Calculated properties

Within HISS+SOC, TlCdAsBr₆ in P312 is found to have a calculated direct band gap of 3.570 eV and a harmonic mean of the directional hole effective masses of 1.113 mₑ. Within HISS, the (100) surface of Mg2Cd3S3Se2 in Imm2 (8.3 Å film) is found to have a calculated direct band gap of 3.172 eV. Within HSE06, the (112̄0) surface plane of LaAuO in R3̄m (thickness t = 8.1 Å) is found to have a calculated direct band gap of 1.608 eV. Within HSEsol, a 2D sheet of MgMn₂O₈ in P3̄m1 (3 ML) is found to have a calculated direct band gap of 2.874 eV and a harmonic mean of the directional hole effective masses of 1.919 mₑ. Within PBEsol, Al3PAs2 in I-4m2 is found to have a calculated direct band gap of 1.711 eV. The (112̄0) surface plane of RbCaCO₃F in P6̄m2 (thickness t = 10.2 Å) was studied in HSE06, where its calculated direct band gap equals 5.431 eV. The (101̄0) surface plane of ZnBi₂O₆ in P3̄1m (thickness t = 9.5 Å) was studied in HSE06, where its calculated direct band gap equals 2.109 eV. In the lab, ZnBi2O6 (P42/mnm) shows a band gap of 1.8 eV (approximate, n-type conductor). Within HSE12, the (112̄0) surface plane of Ga₂Al₂NP₃ in P3m1 (thickness t = 3.7 Å) is found to have a calculated direct band gap of 3.591 eV. Within HSE06, Ag₂HgSnS₃Te in Cm is found to have a calculated direct band gap of 0.694 eV. Within HSE06, the (112̄0) surface plane of CdZn₃Se₂Te₂ in P3m1 (thickness t = 6.3 Å) is found to have a calculated direct band gap of 2.769 eV. The (100) surface plane of Pb₂SeTe in Pmn2₁ (thickness t = 11.4 Å) was studied in HISS, where its calculated direct band gap equals 1.369 eV. In experiments on bulk PbSe0.5Te0.5 (alloy, Fm-3m), the band gap is 0.3 eV (300 K, optical gap). The (100) surface plane of ferruccite (sodium tetrafluoroborate) in Cmcm (thickness t = 6.8 Å) was studied in LDA, where its calculated direct band gap equals 7.876 eV.